First-principles data

Within hybrid DFT (HSE06), NaLaRe2O6 (Pmc2_1) is found to have a theoretical Eg (direct) of 2.54 eV, a calculated density of 8.65 g/cm3 and an energy above the lowest-energy combination of other phases of 77 meV/atom. sulvanite Cu3NbTe4 was studied in hybrid DFT (HSE06), where its theoretical Eg (direct) equals 2.01 eV and its theoretical band-gap energy (incl. SOC) equals 1.41 eV. Within hybrid DFT (HSE06), K2Si2O5·3H2O (R32) is found to have a theoretical Eg (direct) of 6.33 eV. BaYCuFeO5 (P4mm) was studied in hybrid DFT (HSE06), where its theoretical Eg (direct) equals 3.27 eV. BaIr2O5 (P-1) was studied in r2SCANh, where its theoretical Eg (direct) equals 0.21 eV and its calculated density equals 8.94 g/cm3. BiScTe3 (C2/m) was studied in r2SCAN+rVV10, where its theoretical Eg (direct) equals 1.10 eV. Within DFT (r2SCAN), CuGe2N3 (Cmc21) (no spin) is found to have a theoretical Eg (direct) of 0.36 eV. Cu2BeO3 (P-4m2) was studied in r2SCAN+U, where its theoretical Eg (direct) equals 1.40 eV. Within hybrid DFT (HSE06), LuB3O6 (Pca2_1) is found to have a theoretical Eg (direct) of 7.82 eV. Within r2SCAN+U+rVV10, CoSbF6 (P-1) is found to have a theoretical Eg (direct) of 2.54 eV. AlHfVO6 (P2_1/m) was studied in DFT (r2SCAN), where its theoretical Eg (direct) equals 2.94 eV. defect chalcopyrite ZnGa2Se4 was studied in hybrid DFT (HSE06), where its theoretical Eg (direct) equals 2.49 eV, its calculated density equals 5.04 g/cm3 and its energy above the lowest-energy combination of other phases equals -26 meV/atom. Experiment gives it a band gap of 2.47 eV (powder, 295 K, diffuse reflectance) and a density of 5.21 g/cm³ (defect chalcopyrite, structure type marked uncertain). Be3WMo2N6 (Cm) was studied in hybrid DFT (HSE06), where its theoretical Eg (direct) equals 2.08 eV. Within DFT (r2SCAN), SrRh2Se4 (P-6) is found to have a theoretical Eg (direct) of 0.41 eV. Within hybrid DFT (HSE06), NaLiS (P6_3/mmc) is found to have a theoretical Eg (direct) of 4.23 eV. Within r2SCANh, CuIn2AsSe2 (I-4m2) is found to have a theoretical Eg (direct) of 0.43 eV, a calculated density of 5.66 g/cm3 and an energy above the lowest-energy combination of other phases of 9 meV/atom. anti-bixbyite Be3N2 was studied in hybrid DFT (HSE06), where its theoretical Eg (direct) equals 4.57 eV. In the lab, Be3N2 (Ia-3) shows a band gap of 3.8 eV (film, ellipsometry). LaBiRuO5 (P4/nmm) was studied in r2SCAN+rVV10, where its theoretical Eg (direct) equals 0.27 eV. Within hybrid DFT (HSE06), HfTi2S6 (P-31m) is found to have a theoretical Eg (direct) of 1.58 eV and a theoretical band-gap energy (incl. SOC) of 0.90 eV. Within hybrid DFT (HSE06), ordered Cd0.75Zn0.25Te (P-43m) is found to have a theoretical Eg (direct) of 1.71 eV and a theoretical band-gap energy (incl. SOC) of 1.41 eV. Zn2ZrGeN4 (Cc) was studied in DFT (r2SCAN), where its theoretical Eg (direct) equals 2.11 eV. Ba4ZrN4 (P-1) was studied in hybrid DFT (HSE06), where its theoretical Eg (direct) equals 1.85 eV. Zn2Ga2O5 (Imma) was studied in DFT (r2SCAN), where its theoretical Eg (direct) equals 2.21 eV. Within r2SCAN+U+rVV10, Bi2Co2O5 (Pba2) is found to have a theoretical Eg (direct) of 2.01 eV.